Simulation summary

At the PET-OMAD-S (machine-learned potential) level, nickeline (NiAs) in P63/mmc (at 8 GPa) (remark: without LO-TO splitting) shows a highest zone-center phonon frequency of 331 cm⁻¹. At the SevenNet-l3i5 (machine-learned potential) level, TiMoCo<sub>6</sub> in P-6m2, no. 187 (remark: without LO-TO splitting) shows a highest zone-center phonon frequency of 275 cm⁻¹. According to DFT (PBEsol), Ca2N in R-3m (-0.75% biaxial strain in the (0001) plane) (remark: without LO-TO splitting) has a highest zone-center phonon frequency of 417 cm⁻¹. According to DFT (PBEsol), Ag<sub>2</sub>InGe in P4/mmm, no. 123 (remark: without LO-TO splitting) has a highest zone-center phonon frequency of 149 cm⁻¹. According to PET-OMAD-S (machine-learned potential), GaAl2SbAs2 in I-4m2 (remark: without LO-TO splitting) has a highest zone-center phonon frequency of 354 cm⁻¹. At the PET-OMAD-S (machine-learned potential) level, potassium metaantimonate in R-3, no. 148 (remark: without LO-TO splitting) shows a highest zone-center phonon frequency of 618 cm⁻¹. At the MACE-MPA-0 (machine-learned potential) level, silver subfluoride (Ag<sub>2</sub>F) in P-3m1, no. 164 (uniaxial strain ∥ [1-100]: +1%) (remark: without LO-TO splitting) shows a highest zone-center phonon frequency of 243 cm⁻¹. According to DFT (PBEsol), PdGa in P2<sub>1</sub>3, no. 198 (remark: without LO-TO splitting) has a highest zone-center phonon frequency of 238 cm⁻¹. At the r2SCAN meta-GGA level, Ta<sub>3</sub>NbC<sub>4</sub> in P4/mmm, no. 123 (remark: without LO-TO splitting) shows a highest zone-center phonon frequency of 649 cm⁻¹. According to PET-OMAD-S (machine-learned potential), fluorite-type titanium hydride (4 GPa) (remark: without LO-TO splitting) has a highest zone-center phonon frequency of 1362 cm⁻¹. According to DFT (PBEsol), WZ indium arsenide (remark: without LO-TO splitting) has a highest zone-center phonon frequency of 211 cm⁻¹. Measurements on InAs (P63mc) find a highest zone-centre phonon of 217.2 cm⁻¹ (nanostructure, 78 K, Raman scattering). According to PET-MAD-S 1.6 (machine-learned potential), TiZrC<sub>2</sub> in I4<sub>1</sub>/amd, no. 141 (remark: without LO-TO splitting) has a highest zone-center phonon frequency of 589 cm⁻¹. At the PET-OMAD-S (machine-learned potential) level, D022 titanium trialuminide (remark: without LO-TO splitting) shows a highest zone-center phonon frequency of 334 cm⁻¹. According to r2SCAN meta-GGA, IrRhAl<sub>2</sub> in P4/mmm, no. 123 (remark: without LO-TO splitting) has a highest zone-center phonon frequency of 343 cm⁻¹. At the MACE-MPA-0 (machine-learned potential) level, Ta2VN3 in P-62m (remark: without LO-TO splitting) shows a highest zone-center phonon frequency of 601 cm⁻¹. According to DFT (PBE), NbW<sub>3</sub> in Pm-3m, no. 221 (remark: without LO-TO splitting) has a highest zone-center phonon frequency of 222 cm⁻¹. At the PET-OMAD-S (machine-learned potential) level, 3R-calcium digermanide (remark: without LO-TO splitting) shows a highest zone-center phonon frequency of 224 cm⁻¹. According to DFT (PBEsol), InGaAl2N4 in I-4 (remark: without LO-TO splitting) has a highest zone-center phonon frequency of 708 cm⁻¹. At the PET-OMat-S (machine-learned potential) level, zinc-blende SiGe in F-43m (-2.4% biaxial strain in the (001) plane, other dimensions held) (remark: without LO-TO splitting) shows a highest zone-center phonon frequency of 419 cm⁻¹. As measured, Si0.5Ge0.5 (diamond-type random alloy, Fd-3m) has a highest zone-centre phonon of 490 cm⁻¹ (film, 300 K, Raman scattering). According to DFT (PBE), AlB2-type titanium diboride (uniaxial strain ∥ [1-100]: +2.4%) (remark: without LO-TO splitting) has a highest zone-center phonon frequency of 859 cm⁻¹. At the EAM (force field) level, hcp rhenium in P6<sub>3</sub>/mmc, no. 194 ((10-10) plane strained biaxially by +3%, remaining dimensions unchanged) (remark: without LO-TO splitting) shows a highest zone-center phonon frequency of 226 cm⁻¹. At the RPBE level, layered LiCoO2 in R-3m (+1.5% biaxial strain in the (0001) plane, other dimensions held) (remark: without LO-TO splitting) shows a highest zone-center phonon frequency of 546 cm⁻¹. In the lab, unstrained LiCoO2 (rhombohedral layered, R-3m) shows a highest zone-centre phonon of 595 cm⁻¹ (Raman spectroscopy). At the r2SCAN meta-GGA level, AuAg<sub>2</sub>Sb in P-3m1, no. 164 (remark: without LO-TO splitting) shows a highest zone-center phonon frequency of 152 cm⁻¹. According to r2SCAN meta-GGA, RuAgCu2 in P4/mmm (remark: without LO-TO splitting) has a highest zone-center phonon frequency of 232 cm⁻¹. At the DFT (PBE) level, MgHg<sub>2</sub>Te<sub>3</sub> in I-4m2, no. 119 (remark: without LO-TO splitting) shows a highest zone-center phonon frequency of 245 cm⁻¹. According to DFT (PBEsol), fluorite cadmium fluoride in Fm-3m, no. 225 ((001) biaxial strain, ε = +2.25%) (remark: without LO-TO splitting) has a highest zone-center phonon frequency of 319 cm⁻¹. Measurements on unstrained CdF2 (Fm-3m) find a highest zone-centre phonon of 315 cm⁻¹ (300 K, Raman scattering). According to DFT (PBEsol), TiAgGa2 in P3m1 (remark: without LO-TO splitting) has a highest zone-center phonon frequency of 245 cm⁻¹. At the DFT (PBEsol) level, pyrite-type gold diantimonide (2 GPa) (remark: without LO-TO splitting) shows a highest zone-center phonon frequency of 168 cm⁻¹. At the SevenNet-l3i5 (machine-learned potential) level, Mo<sub>2</sub>CGe in P-6m2, no. 187 (remark: without LO-TO splitting) shows a highest zone-center phonon frequency of 455 cm⁻¹. At the PET-OMat-S (machine-learned potential) level, antifluorite magnesium stannide (remark: without LO-TO splitting) shows a highest zone-center phonon frequency of 205 cm⁻¹. Experimentally, Mg2Sn (Fm-3m) has a highest zone-centre phonon of 221 cm⁻¹ (antifluorite, ceramic, 300 K, Raman spectroscopy). At the DFT (PBEsol) level, rhombohedral perovskite LAO (remark: without LO-TO splitting) shows a highest zone-center phonon frequency of 755 cm⁻¹. At the DFT (PBEsol) level, Ga4SbAs3 in P-43m (remark: without LO-TO splitting) shows a highest zone-center phonon frequency of 249 cm⁻¹.